At the DFT-PBEsol level, BaCaAgAu2 [I-4m2] shows an average volume per atom of 25.8 Å³/atom.
According to PET-OMat-S (machine-learned potential), Pt7Ni [Fm-3m] has an average volume per atom of 15.1 Å³/atom.
According to PET-MAD-S 1.6 (machine-learned potential), Ba2MgBi2 [Cmc21] has an average volume per atom of 40.7 Å³/atom.
At the PET-MAD-S 1.6+D3(BJ) (machine-learned potential) level, Mg2PAt [I-42d] shows an average volume per atom of 30.9 Å³/atom.
At the DFT (LDA) level, Ru2ZnAl3 [Cmmm] shows an average volume per atom of 13.2 Å³/atom.
At the PET-MAD-S 1.6 (machine-learned potential) level, Mg2V2O7 [C2/m] (biaxial ε_∥ = -1%, (100) plane) shows an average volume per atom of 12.0 Å³/atom. Measurements on unstrained Mg2V2O7 (P-1) find a volume of 12.13 Å³/atom (diffraction).
At the DFT (r2SCAN) level, HfTaNiSi3 [Amm2] shows an average volume per atom of 15.2 Å³/atom.
According to DFT-PBEsol, TiAuAl2 [P4/mmm] has an average volume per atom of 15.5 Å³/atom.
At the HSEsol level, ordered Sn0.3Ge0.1Si0.6 [R3m] shows an average volume per atom of 24.0 Å³/atom.
At the hybrid DFT (HSE06) level, La2SbO2 [I4/mmm] shows an average volume per atom of 22.9 Å³/atom.
At the PET-OMat-S (machine-learned potential) level, Zr3Cu2 [I4/mmm] shows an average volume per atom of 18.6 Å³/atom.
According to r2SCAN+rVV10, Hf2Al [P-62m] has an average volume per atom of 20.0 Å³/atom.
At the DFT (r2SCAN) level, GaAl4N5 [R3m] (at 2 GPa) shows an average volume per atom of 10.5 Å³/atom.
At the DFT-PBEsol level, zinc-blende CdSe [F-43m] (under uniaxial strain of +2% in the [110] direction) shows an average volume per atom of 28.4 Å³/atom. In experiments on unstrained CdSe (P63mc), the volume is 28.05 Å³/atom (diffraction).
According to PET-MAD-S 1.6 (machine-learned potential), Mg5Ag [R32] has an average volume per atom of 20.9 Å³/atom.
According to DFT (r2SCAN), WMoAgAl9 [P312] has an average volume per atom of 15.4 Å³/atom.
According to DFT-PBEsol, Sr2PdSe [R-3m] has an average volume per atom of 29.2 Å³/atom.
According to DFT-PBEsol, Sc6B2InSn [Fm-3m] has an average volume per atom of 19.7 Å³/atom.
At the PET-OMAD-S+D3(BJ) (machine-learned potential) level, half-Heusler TiIrAs [F-43m] (+0.5% biaxial strain in the (001) plane) shows an average volume per atom of 16.5 Å³/atom.
At the DFT (r2SCAN) level, cubic BN (biaxial ε_∥ = +0.5%, (111) plane) shows an average volume per atom of 6.0 Å³/atom. In experiments on unstrained BN (F-43m), the volume is 5.91 Å³/atom (diffraction).
At the PET-OMAD-S (machine-learned potential) level, CsCl-type YZn (at 2 gigapascals) shows an average volume per atom of 21.1 Å³/atom. Experiment gives YZn (Pm-3m) at ambient pressure a volume of 22.56 Å³/atom (diffraction).
At the hybrid DFT (HSE06) level, TiNbGe2Si2 [C2] shows an average volume per atom of 15.0 Å³/atom.
At the BLYP level, Mg2CdZnO4 [P-4m2] (under uniaxial strain of +0.5% in the [001] direction) shows an average volume per atom of 13.7 Å³/atom.
According to TM, HfMo2SiC4 [P3m1] has an average volume per atom of 12.6 Å³/atom.
At the hybrid DFT (HSE06) level, ZnSnBi2 [I-42d] shows an average volume per atom of 34.8 Å³/atom.
At the DFT (r2SCAN) level, CsRbZnS [F-43m] shows an average volume per atom of 34.7 Å³/atom.
At the r2SCAN+D3(BJ) level, zinc-blende ZnSe [F-43m] (+1.5% uniaxial strain along [110]) shows an average volume per atom of 22.3 Å³/atom. In the lab, unstrained ZnSe (F-43m) shows a volume of 22.76 Å³/atom (diffraction).
According to DFT (r2SCAN), CoNiGeSi3 [R3m] has an average volume per atom of 13.2 Å³/atom.
According to PET-OMat-S (machine-learned potential), HfTiCu4Al2 [P-6m2] has an average volume per atom of 14.7 Å³/atom.
According to PET-OMat-S (machine-learned potential), Zn2SiS4 [Fd-3m] has an average volume per atom of 18.3 Å³/atom.
At the optB88-vdW level, La2AuSi [Pmmm] shows an average volume per atom of 26.0 Å³/atom.
According to DFT-PBEsol, Ga3NAs2 [Pmm2] has an average volume per atom of 18.3 Å³/atom.